[PET-OMat-S (machine-learned potential)] Pt4Ni2Ge3 in Amm2, orthorhombic (remark: without LO-TO splitting): top optical phonon = 255 cm⁻¹
[r2SCAN meta-GGA] rock-salt titanium carbide in Fm-3m, cubic: density of states within about 0.2 eV of the Fermi level = 0.127 states/eV per atom, shear modulus (Hill average) = 194.2 GPa, Young's modulus (Hill average) = 467.4 GPa, elastic constant C11 = 531.4 GPa, elastic constant C12 = 128.0 GPa, elastic constant C44 = 189.4 GPa [measured: shear modulus = 186 GPa (single crystal, 298 K, carbon-deficient, C/Ti 0.91), Young's modulus = 462 GPa (5% porosity), C11 = 500 GPa (NaCl structure), C12 = 113 GPa, C44 = 175 GPa (cubic, single crystal, 298 K)]
[GGA-PBEsol] Si2As2O in Cmc21, -2.25% biaxial strain in the (100) plane: hole mass (harmonic mean over directions) = 0.536 m_e, energy relative to the unstrained cell = 3.668 meV/atom, mean in-plane stress, positive in tension = -1.282 GPa
[PET-OMat-S (machine-learned potential)] SbBN2 in R3m, rhombohedral: volume = 10.8 Å³ per atom
[GGA-PBEsol] InAl5N6 in P3m1, trigonal, shear strain of +1.8% between the [0001] and [11-20] directions: mean electron mass = 0.36 electron masses
[SCAN] In2Al4N5Sb in P3m1, at 3 GPa: density of states within about 0.4 eV of the Fermi level = 0.105 states/eV per atom
[r2SCAN meta-GGA] CdZnSSe in Pmm2, orthorhombic: computed band gap = 1.35 eV [measured: Cd0.5Zn0.5S0.5Se0.5 (wurtzite, P63mc): band gap = 2.43 eV (film, 300 K, optical transmission)]
[GGA-PBEsol] GaBN2 in P3m1, trigonal: computed smallest direct gap = 2.939 eV
[GGA-PBE] LiHg6Cd in P4/mmm, on the lattice of LiAu6Cd: density of states within about 0.2 eV of the Fermi level = 0.249 states/eV per atom
[rev-vdW-DF2] MoSeTe in Pm, monoclinic: shortest distance from Se to its first shell of neighbours = 2.538 Å, longest distance from Se to its first shell of neighbours = 2.562 Å
[GGA-PBEsol] indium monotelluride, two-dimensional (2D) nanosheet, using the InSe cell parameters: ionization potential = 4.78 eV
[MACE-MPA-0 (machine-learned potential)] hafnium germanate in Pmmn, orthorhombic (remark: doubtful: it relaxed to a cell whose proportions differ from the given one's by over 8%): lowest optical phonon at the zone centre (negative if imaginary) = -113.5 cm⁻¹
[DFT-LDA] MgZnO2 in Pmc21, +1.6% uniaxial strain along [100], other dimensions held: mean electron mass = 0.27 electron masses
[GGA-PBE] orthorhombic TiNiSi in Pnma, +3% uniaxial strain along [010]: lattice constant a = 6.104 Å, lattice constant b = 3.773 Å, lattice constant c = 6.972 Å, density = 5.570 g/cm³, mean distance to the nearest neighbour = 2.421 Å, shortest distance from Si to its first shell of neighbours = 2.331 Å [measured: TiNiSi (Pnma): a = 6.139 Å (powder, Guinier X-ray diffraction, on the paper's own axes)]
[r2SCAN meta-GGA] InGaO3 in C2/m, monoclinic, at 4 gigapascals: lattice constant a = 11.13 Å, lattice constant b = 3.113 Å, lattice constant c = 6.684 Å, density = 6.867 g/cm³, mean distance to the nearest neighbour = 1.957 Å, shortest distance from O to its first shell of neighbours = 1.825 Å
[GGA-PBEsol] CoNiSi4 in R-3m, -0.5% biaxial strain in the (10-10) plane: lattice constant c = 18.39 Å, density = 5.061 g/cm³, mean distance to the nearest neighbour = 2.285 Å, shortest distance from Co to its first shell of neighbours = 2.269 Å, longest distance from Co to its first shell of neighbours = 2.299 Å, strain normal to the (10-10) plane = 0.424 %
[GGA-PBE] K2PdC2 in P-3m1, trigonal, -1.5% equibiaxial strain in (10-10) (remark: doubtful): hole mass (harmonic mean over directions) = 0.698 m_e
[PET-MAD-S 1.6 (machine-learned potential)] GaAlNP in R3m, rhombohedral: volume = 15.5 Å³ per atom
[LAK] HfZrO4 in I41/a (remark: doubtful: it includes the strain energy of another functional's geometry): energy of formation = -3.85 eV per atom
[GGA-PBE] magnesium oxide, two-dimensional (2D) nanosheet: computed band gap = 2.94 eV
[GFN1-xTB (tight binding)] HfTi4C2N3 in R3m, rhombohedral, +0.5% equibiaxial strain in (0001): volume = 9.8 Å³ per atom
[GGA-PBEsol] Ni3ZnN in Pm-3m, cubic: density of states within about 0.2 eV of the Fermi level = 0.680 states/eV per atom
[r2SCAN meta-GGA] Ba2Sc2CoO6 in Fmmm: net moment = 0.23 μB per atom
[MACE-MPA-0+D3(BJ) (machine-learned potential)] YLuAl2O6 in P-3m1, +1.2% uniaxial strain along [0001]: volume = 11.5 Å³ per atom
[GGA-PBEsol] InSbTe3, two-dimensional (2D) nanosheet, isotropic in-plane strain of -2% (remark: doubtful): electron affinity = 4.50 eV
[MACE-MPA-0 (machine-learned potential)] WMoN2 in Cc, +1.5% biaxial strain in the (010) plane (remark: doubtful): volume = 10.1 Å³ per atom
[PBE+D3(BJ)] ordered GaP0.875Sb0.125 in Cm, monoclinic: mean electron mass = 0.10 electron masses
[PBE+D3(BJ)] Ta2WMoSe8 in P3m1, +1.5% biaxial strain in the (0001) plane: strain normal to the (0001) plane = -0.492 %
[GGA-PBE] Ta4WTi2C7 in Cm, monoclinic: volume = 10.8 Å³ per atom
[MACE-MPA-0 (machine-learned potential)] PtCu5Sn6 in C2/m, monoclinic, +1% equibiaxial strain in (001): volume = 19.9 Å³ per atom
[revPBE] ReVS2Se2 in P-6m2: density of states within about 0.2 eV of the Fermi level = 0.539 states/eV per atom, spin polarisation near the Fermi level = -19.40 %, largest spin moment on one atom = 0.939 μB
[DFT-LDA] PtNi3Si4 in R3, +2.4% uniaxial strain along [0001], other dimensions held: density of states within about 0.2 eV of the Fermi level = 0.388 states/eV per atom